Calculated properties

[DFT-PBEsol] CdNaPO₄ [I-4], -3% equibiaxial strain in (100): volume = 15.0 Å³ per atom [experiment: unstrained CdNaPO4 (Pna21): volume 12.71 Å³/atom (diffraction)]
[PET-MAD-S 1.6 (machine-learned potential)] ZnMg₃O₄ [P4/mmm]: volume = 9.4 Å³ per atom
[r2SCAN+D3(BJ)-ATM] RhAgRb₂H₆ [P-3m1], -1.5% equibiaxial strain in (0001): volume = 15.5 Å³ per atom
[r2SCAN+SOC] AlNbTi₂C₂ [P6₃mc]: volume = 12.9 Å³ per atom
[DFT (LDA)] CoSn2 [I4/mcm]: volume = 17.3 Å³ per atom [experiment: volume 18.42 Å³/atom (diffraction)]
[PBEsol0+SOC] Cd₄Mg₂TeSSe₄ [C2/m]: volume = 21.9 Å³ per atom
[revPBE0] CdMg₃O₄ [P-6m2]: volume = 12.6 Å³ per atom
[DFT (LDA)] HgSr₂O₂Br₂ [C2/m]: volume = 22.1 Å³ per atom
[PET-MAD-S 1.6 (machine-learned potential)] Sr₅S₄Te [I4/m]: volume = 29.5 Å³ per atom
[DFT-PBEsol] Bi₂SnIn₂ [C2/m], +1% equibiaxial strain in (100): volume = 28.6 Å³ per atom
[HSE03] CdZn₃O₂S₂ [C2], +2% equibiaxial strain in (001): volume = 16.8 Å³ per atom
[hybrid DFT (HSE06)] Al₃InNSb₃ [R3m]: volume = 24.3 Å³ per atom
[r2SCAN-L] In₄TaHf [P4/mmm]: volume = 22.6 Å³ per atom
[MACE-MPA-0 (machine-learned potential)] SnGeSTe [R3m], +1.6% equibiaxial strain in (0001): volume = 27.7 Å³ per atom
[DFT (r2SCAN)] GaHf₂C [R-3m], +1.5% strain applied along the [11-20] axis: volume = 16.3 Å³ per atom
[DFT (LDA)] NaAu [Fm-3m]: volume = 23.3 Å³ per atom
[DFT-PBEsol] Al₄MgSr [P6/mmm], +2% strain applied along the [11-20] axis (remark: doubtful: the k-mesh, or the interpolation on it, may be too coarse): volume = 22.1 Å³ per atom
[r2SCAN+D3(BJ)] Al4O4I3Br [Cm]: volume = 19.0 Å³ per atom
[DFT-PBEsol] Ta₄Ti [R-3m], -1.2% equibiaxial strain in (0001): volume = 17.2 Å³ per atom
[Stillinger-Weber (force field)] Zn₃Cd₂S₂Te₃ [R3m], pressure: 1.5 GPa: volume = 26.2 Å³ per atom
[r2SCAN+SOC] AlGa₂InN₂As₂ [Cm]: volume = 17.1 Å³ per atom
[DFT (LDA)] In₂NiPd [Fm-3m]: volume = 15.6 Å³ per atom
[MACE-MPA-0+D3(BJ) (machine-learned potential)] CsLi2Sb [R-3m]: volume = 30.6 Å³ per atom
[Stillinger-Weber (force field)] Zn4S3Te [Amm2]: volume = 22.2 Å³ per atom